First-principles data

Calculations on CaMg2AsP [#13] with r2SCAN meta-GGA yield a hole effective mass in the heaviest direction of 1.19 m_0, a VB1–VB2 splitting at the VBM of 0.14 eV, a smallest energy separation to the next band among states near the valence band maximum of 0.06 eV and a magnitude of the exchange splitting of the valence band edge of 0.00 eV. With r²SCAN, with the LDA for the positron, we obtain for VW2CoB3 [Cmcm] a positron lifetime in the defect-free lattice of 92 ps. Calculations on InGa2Te3 [#12] with HSE06 hybrid DFT yield a theoretical electronic band gap of 1.50 eV. With r²SCAN+rVV10, we obtain for CsY2Zr3N6 [#164] a net magnetization of 0.00 μ_B/atom. Calculations on Zr4AlC2 [#63] with r2SCAN meta-GGA yield an average volume per atom of 16.7 Å^3/atom. With r2SCAN meta-GGA, we obtain for TiGeSb [#62] an average volume per atom of 19.0 Å^3/atom. Experimentally, TiGeSb (P4/nmm) has a volume of 18.76 Å³/atom (295 K, diffraction). With PBEsol, at the excited state's structure, we obtain for Gd3O(CO3)3(OH) [#5] (site: Gd6) a Ce³⁺ 5d-to-CB energy separation ΔE of 1.26 eV. Calculations on WMo2Ni3Pd3 [Pbcm] with r2SCAN meta-GGA yield a mass density of 11.89 g/cc, a decomposition energy (negative if stable) of 51 meV per atom, an atomization energy per atom of 5.07 eV atom⁻¹ and a Fermi-level density of states of 0.50 per eV per atom. With r2SCAN meta-GGA, we obtain for YPt7Si6 [R-3m] a mass density of 10.88 g/cc, an atomization energy per atom of 5.85 eV atom⁻¹ and a Fermi-level density of states of 0.286 per eV per atom. With HSE06 hybrid DFT, we obtain for ordered Ba0.2Sr0.8Te [#12] an average volume per atom of 38.7 Å^3/atom. With G0W0 from r²SCAN, before the exciton, we obtain for K5LaBi4Te10 [#12] a one-shot GW bandgap before subtracting the exciton binding energy of 2.26 eV. Calculations on Rb3LaIrO6 [#167] with DFT (PBEsol) yield a theoretical electronic band gap of 0.53 eV.